[rev-vdW-DF2] H4Hg2N2BrCl in Pmm2: calculated band gap = 2.23 eV
[PBEsol] HfW2CrN2 in No. 99: energy of formation = -0.75 eV per atom
[BEEF-vdW] Hg2PbBi5 in No. 8: density of states within about 0.2 eV of the Fermi level = 0.490 states/eV per atom
[rev-vdW-DF2] PF3 in Ama2, -0.75% biaxial strain in the (100) plane: volume = 16.7 Å³ per atom
[PET-OMat-S (machine-learned potential)] Cs2InBr5 in No. 123: volume = 44.0 Å³ per atom
[HSE06] ZnO in No. 160, (10-10) plane strained biaxially by -3%: calculated smallest direct gap = 2.406 eV, energy relative to the unstrained cell = 13.88 meV/atom, mean in-plane stress, positive in tension = -5.913 GPa [experiment: unstrained ZnO (P63mc): band gap 3.2 eV (300 K)]
[EAM (force field)] Ti7Fe4Co2 in No. 12, under 12 GPa (remark: doubtful: it relaxed to a cell whose proportions differ from the given one's by over 8%): volume = 13.4 Å³ per atom
[PET-MAD-S 1.6 (machine-learned potential)] RbCuF6 in R-3: shear modulus (Hill average) = 4.49 GPa, Young's modulus (Hill average) = 12.38 GPa, elastic constant C11 = 29.22 GPa, elastic constant C12 = 11.09 GPa, elastic constant C13 = 8.52 GPa, elastic constant C33 = 36.81 GPa
[MACE-MPA-0 (machine-learned potential)] Ti5MoCu4 in No. 123: bulk modulus = 124 GPa
[HSE12s] LaPdZn in No. 62, under uniaxial strain of -2% in the [001] direction: density of states within about 0.4 eV of the Fermi level = 0.565 states/eV per atom
[HLE16] K2FeSe2 in Ibam: largest spin moment on one atom = 3.361 μB
[rMS-RPBEl] La2Pd4Al3Si in P-4m2, +1.6% biaxial strain in the (100) plane (remark: doubtful): density of states within about 0.2 eV of the Fermi level = 0.623 states/eV per atom
[rVV10+U] GdPd2Ga3 in No. 191, constrained to the GdPd2Al3 lattice: density of states within about 0.2 eV of the Fermi level = 0.385 states/eV per atom, spin polarisation near the Fermi level = -5.40 %, largest spin moment on one atom = 6.913 μB
[MN15] 3R-WS2 in R3m, +3% shear strain between [1-100] and [11-20]: calculated smallest direct gap = 3.876 eV [experiment: unstrained WS2 (3R, R3m): smallest direct gap 2.06 eV (77 K, A exciton transition energy, exciton binding not added)]
[PBEsol] La2NiO4 in Cmce: volume = 12.9 Å³ per atom [experiment: volume 13.47 Å³/atom (diffraction)]
[PET-OMat-S (machine-learned potential)] Zr2TiCo3Cu6 in No. 69, (001) plane strained biaxially by -0.8%: energy relative to the unstrained cell = 1.200 meV/atom, mean in-plane stress, positive in tension = -1.798 GPa
[HSE06] GaB3N2P2, sheet: calculated smallest direct gap = 3.139 eV, mean in-plane Young's modulus of the sheet = 199.6 N/m
[HSE06] ZnPb4SSe4 in No. 87: calculated band gap = 1.21 eV
[r2SCAN] C10H6Br2AuI4N2 in No. 2 (remark: doubtful: it includes the strain energy of another functional's geometry): energy of formation = 0.01 eV per atom
[PBEsol+U] GdCr2Ge2 in I4/mmm: net moment = 1.41 μB per atom
[r2SCAN] Mg3ZnN2O in No. 123: mean electron mass = 0.50 electron masses
[PET-OMat-S (machine-learned potential)] PuGa in No. 123 (remark: not the ground state): energy relative to the I4/mmm structure = 11.34 meV/atom
[GW (G₀W₀@HSE06)] CdZrSi2O7 in No. 5, ε = -4.5% along [100], all other strain components zero: calculated smallest direct gap = 6.772 eV
[PET-OMAD-S+D3(BJ) (machine-learned potential)] Sc2InAlN4 in Cm: volume = 10.6 Å³ per atom
[PBEsol] CaLa2O4 in No. 227: bulk modulus = 96 GPa
[r2SCAN] LuIn3C3 in P63/mmc: lowest optical phonon at the zone centre (negative if imaginary) = 41.51 cm⁻¹
[PET-OMAD-S (machine-learned potential)] CaPdSn2 in Pnma (remark: without LO-TO splitting): top optical phonon = 195 cm⁻¹
[PBEsol] NaBaHgBi in F-43m (remark: doubtful): mean electronic relative permittivity = 25.25, long-wavelength refractive index (mean over directions) = 5.025
[PBEsol] SrMn3O4 in No. 65: lowest optical phonon at the zone centre (negative if imaginary) = 130.5 cm⁻¹
[r²SCAN+rVV10] AgNiRhCl6 in P-31m: volume = 21.3 Å³ per atom
[LDA] Y2ScAlN4 in No. 12, ε = +2% along [010], all other strain components zero (remark: doubtful: the gap is so narrow that the bands may be crossed or inverted): calculated smallest direct gap = 1.105 eV
[r2SCAN] VInO3 in No. 194, constrained to the VGaO3 lattice: calculated band gap = 0.00 eV